Volume: calculated and measured

FeB-type LaSi (Pnma). Calculations give 24.76 Å³/atom with DFT (PBEsol), 24.25 Å³/atom with DFT-LDA and 25.61 Å³/atom with HSE06 hybrid DFT. In the lab it is 25.16 Å³/atom (diffraction).

C4H14N2O6S2Zn (C2/c). Calculations give 9.72 Å³/atom with r²SCAN+rVV10. Measurements give 9.91 Å³/atom (296 K, diffraction).

β-TcCl3. Calculations give 21.73 Å³/atom with rVV10, 21.46 Å³/atom with r²SCAN+D3(BJ) and 21.3 Å³/atom with r²SCAN+rVV10. Experiment gives 21.35 Å³/atom (100 K, diffraction).

Ge3Sb2O9 (P63/m). Calculations give 15.18 Å³/atom with r2SCAN meta-GGA, 14.12 Å³/atom with DFT-LDA and 15.78 Å³/atom with HSE06 hybrid DFT. In the lab it is 14.83 Å³/atom (diffraction).

Hg3HfSe2Cl6 (P21/c). Calculations give 26.8 Å³/atom with r²SCAN+rVV10. In the lab it is 27.10 Å³/atom (diffraction).

C4H12Cl4N2Pt (Cmce). Calculations give 11.28 Å³/atom with r²SCAN+rVV10. Experiment gives 11.59 Å³/atom (173 K, diffraction).

C16H6AuCuF10N2 (P1). Calculations give 11.23 Å³/atom with r²SCAN+rVV10. Experiment gives 12.25 Å³/atom (173 K, diffraction).

Pu3Zn22 (I41/amd). Calculations give 16.01 Å³/atom with r2SCAN meta-GGA. In the lab it is 16.59 Å³/atom (diffraction).

K3GaF6 (Fm-3m). Calculations give 16.43 Å³/atom with r2SCAN meta-GGA, 16.87 Å³/atom with HSE06 hybrid DFT and 16.67 Å³/atom with DFT (PBEsol). Experiment gives 16.26 Å³/atom (diffraction).

LuBi2O4Br (P4/mmm). Calculations give 16.78 Å³/atom with r²SCAN+rVV10, 16.72 Å³/atom with DFT (PBEsol) and 17.1 Å³/atom with r2SCAN meta-GGA. Experiment gives 16.82 Å³/atom (diffraction).

TlInS2-II. Calculations give 23.43 Å³/atom with DFT (PBEsol), 24.26 Å³/atom with r2SCAN meta-GGA and 22.87 Å³/atom with DFT-LDA. In the lab it is 23.39 Å³/atom (diffraction).

K2B12F12·2H2O (P21/c). Calculations give 11.5 Å³/atom with r2SCAN meta-GGA. Experiment gives 11.50 Å³/atom (110 K, diffraction).